{"formula": "zinc-blende GaSb", "sg": "F-43m", "xc": "GGA-PBEsol", "elastic stiffness c11 [GPa]": 78.59, "elastic stiffness c12 [GPa]": 36.28, "expt.": "C11 = 88.3 GPa (zincblende, 300 K), C12 = 40.26 GPa (zincblende, 298 K)"}
{"formula": "ZrTiC", "sg": "R3m", "xc": "PET-MAD-S 1.6 (machine-learned potential)", "enthalpy of formation [eV/atom]": -0.7}
{"formula": "CaMg2Sb2", "sg": "P-3m1", "case": "-0.5% biaxial strain in the (0001) plane", "xc": "HSE", "calculated lowest direct band-gap energy E_dir [eV]": 2.138}
{"formula": "Y3CuAu2", "sg": "P-3m1", "xc": "GGA-PBEsol", "crystallographic density D_x [g/cm^3]": 9.235, "average nearest-neighbor distance ⟨d_NN⟩ [Å]": 2.990, "lattice constant a [Å]": 4.961, "lattice constant c [Å]": 6.109, "avg. distance from Cu to its 8 NNs [Å]": 3.043, "avg. distance from Au to its 8 NNs [Å]": 3.045}
{"formula": "AgRhO2", "sg": "R-3m", "xc": "GGA-PBEsol", "mean atomic volume [A^3/atom]": 12}
{"formula": "D022 VAl3", "sg": "I4/mmm", "case": "+3% biaxial strain in the (001) plane, other dimensions held", "xc": "GGA-PBE", "calculated VBM–CBM gap [eV]": 0.0}
{"formula": "Al4PN3", "sg": "R3m", "xc": "PET-OMat-S (machine-learned potential)", "K_0 [GPa]": 140}
{"formula": "ordered Ga0.5Al0.5As", "sg": "P3m1", "case": "uniaxial strain ∥ [0001]: +3.6%, transverse dimensions constant", "xc": "PBE0", "calculated VBM–CBM gap [eV]": 2.0}
{"formula": "ZnO", "sg": "F-43m", "case": "+1.5% biaxial strain in the (001) plane, other dimensions held", "xc": "PET-OMat-S (machine-learned potential)", "strain energy E_s [meV atom⁻¹]": 4.629, "average in-plane normal stress (+ tensile, − compressive) [GPa]": 3.839}
{"formula": "NbPt", "sg": "P63/mmc", "case": "fixed NbCu cell", "xc": "r²SCAN", "density of states within about 0.2 eV of the Fermi energy [states/eV per atom]": 0.878, "⟨v_F⟩ [10⁵ m/s]": 3.885, "intraband plasma frequency ω_p (isotropic average) [eV]": 5.298, "Drude plasma frequency for light polarized in the basal plane [eV]": 5.095, "free-carrier plasma energy in the c direction [eV]": 5.683, "product of resistivity and electron mean free path, averaged over directions [10⁻¹⁶ Ω m²]": 8.514}
{"formula": "LiBGeS4", "sg": "I-4", "xc": "GGA-PBEsol", "elastic stiffness c13 [GPa]": 38.66, "elastic stiffness c33 [GPa]": 62.08, "elastic stiffness c44 [GPa]": 33.60, "Poisson's ratio ν_H in the Hill approximation": 0.281, "longitudinal sound velocity v_l (polycrystalline) [km s⁻¹]": 5.171, "isotropic aggregate V_S [km s⁻¹]": 2.854}
{"formula": "elemental sodium", "sg": "Im-3m", "case": "b.c.c. input cell", "xc": "MS2", "calculated VBM–CBM gap [eV]": 0.0, "expt.": "band gap = 0 eV (bcc, a metal, no gap)"}
{"formula": "NbW2", "sg": "I4/mmm", "xc": "GGA-PBEsol", "electrical resistivity at 300 K [micro-ohm cm]": 3}
{"formula": "LaVBN", "sg": "P4/nmm", "xc": "GGA-PBEsol", "mean atomic volume [A^3/atom]": 14}
{"formula": "WVC2", "sg": "P-4m2", "xc": "SCAN", "mean atomic volume [A^3/atom]": 12}
{"formula": "L12 LuAl3", "xc": "SevenNet-0 (machine-learned potential)", "mean atomic volume [A^3/atom]": 19}
{"formula": "LaIrSi3", "sg": "I4mm", "xc": "GGA-PBEsol", "mean atomic volume [A^3/atom]": 18, "expt.": "volume = 17.99 Å³/atom (diffraction)"}
{"formula": "RuO2", "sg": "P42/mnm", "case": "on the lattice of RhO2", "xc": "GGA-PBEsol", "calculated VBM–CBM gap [eV]": 0.0, "expt.": "unstrained RuO2 (rutile, P42/mnm): band gap = 0 eV (metallic, no gap)"}
{"formula": "NaCl-type scandium monoantimonide", "xc": "DFT-LDA", "mean atomic volume [A^3/atom]": 24, "expt.": "volume = 25.14 Å³/atom (diffraction)"}
{"formula": "Pb2CdTe3", "sg": "P-3m1", "xc": "GGA-PBEsol", "remark": "without LO-TO splitting", "maximum zone-center phonon frequency (no LO-TO splitting) [1/cm]": 119}
{"formula": "ordered Sc0.5Al0.5N", "sg": "P4/nmm", "case": "(001)-plane biaxial strain: +2.4%", "xc": "GGA-PBEsol", "elastic stiffness c33 [GPa]": 476.1, "elastic stiffness c44 [GPa]": 182.6, "strain energy E_s [meV atom⁻¹]": 13.29, "average in-plane normal stress (+ tensile, − compressive) [GPa]": 8.659, "Poisson's ratio ν_H in the Hill approximation": 0.187, "longitudinal sound velocity v_l (polycrystalline) [km s⁻¹]": 9.854}
{"formula": "stishovite (silicon dioxide)", "case": "-3.6% [110] uniaxial strain", "xc": "PET-OMAD-S (machine-learned potential)", "strain energy E_s [meV atom⁻¹]": 19.87, "uniaxial stress (+ tensile, − compressive) [GPa]": -23.73}
{"formula": "ordered Mg2Sn0.75Ge0.25", "sg": "Pm-3m", "xc": "PET-OMAD-S (machine-learned potential)", "Hill-averaged shear modulus G_H [GPa]": 25.09, "aggregate Young's modulus Y (VRH) [GPa]": 62.23, "highest Gamma-point phonon wavenumber of the calculated cell [1/cm]": 275.0, "formation energy referenced to the Fm-3m phases of Mg2Ge and Mg2Sn [meV atom⁻¹]": 9.967, "Poisson's ratio ν_H in the Hill approximation": 0.240, "longitudinal sound velocity v_l (polycrystalline) [km s⁻¹]": 4.567}
{"formula": "rock-salt caesium iodide", "xc": "LAK", "mean atomic volume [A^3/atom]": 58, "expt.": "CsI (Pm-3m): volume = 47.62 Å³/atom (diffraction)"}
{"formula": "ordered Sc0.5In0.5N", "sg": "P4/mmm", "xc": "GGA-PBEsol", "enthalpy of formation [eV/atom]": -0.9}
{"formula": "TlBiS2", "sg": "R-3m", "xc": "GGA-PBEsol", "elastic stiffness c33 [GPa]": 63.36, "elastic stiffness c44 [GPa]": 32.01, "Poisson's ratio ν_H in the Hill approximation": 0.279, "longitudinal sound velocity v_l (polycrystalline) [km s⁻¹]": 3.259, "isotropic aggregate V_S [km s⁻¹]": 1.806, "elastic-constant Debye temperature T_D [K]": 201.9}
{"formula": "Cu3Au-type Ni3Sn", "xc": "GGA-PBEsol", "mean atomic volume [A^3/atom]": 12, "expt.": "volume = 13.03 Å³/atom (diffraction)"}
{"formula": "VRuSi", "sg": "F-43m", "xc": "PET-OMAD-S (machine-learned potential)", "Hill-averaged shear modulus G_H [GPa]": 38.82, "aggregate Young's modulus Y (VRH) [GPa]": 109.4, "elastic stiffness c11 [GPa]": 242.2, "elastic stiffness c12 [GPa]": 181.8, "elastic stiffness c44 [GPa]": 45.94, "Poisson's ratio ν_H in the Hill approximation": 0.410}
{"formula": "V", "sg": "Im-3m", "case": "at 12 GPa", "xc": "EAM (force field)", "mean atomic volume [A^3/atom]": 13, "expt.": "V (Im-3m) at ambient pressure: volume = 13.94 Å³/atom (diffraction)"}
{"formula": "δ-AuSn", "xc": "WC", "mean atomic volume [A^3/atom]": 23, "expt.": "volume = 22.35 Å³/atom (diffraction)"}
{"formula": "zinc-blende CdS", "sg": "F-43m", "case": "-2.25% biaxial strain in the (111) plane, other dimensions held", "xc": "GLLB-SC", "calculated lowest direct band-gap energy E_dir [eV]": 2.422, "expt.": "unstrained CdS (sphalerite, F-43m): band gap = 2.42 eV (298 K)"}
{"formula": "beryllium", "sg": "P63/mmc", "xc": "GGA-PBEsol", "ρ_ph(300 K) along c [micro-ohm cm]": 4.203, "λ": 0.170, "electron MFP at 300 K [nm]": 60.89, "expt.": "resistivity = 3.67 μΩ cm (single crystal, along c, 273 K, 99.99 wt% pure), electron–phonon coupling constant = 0.24 (crystalline state)"}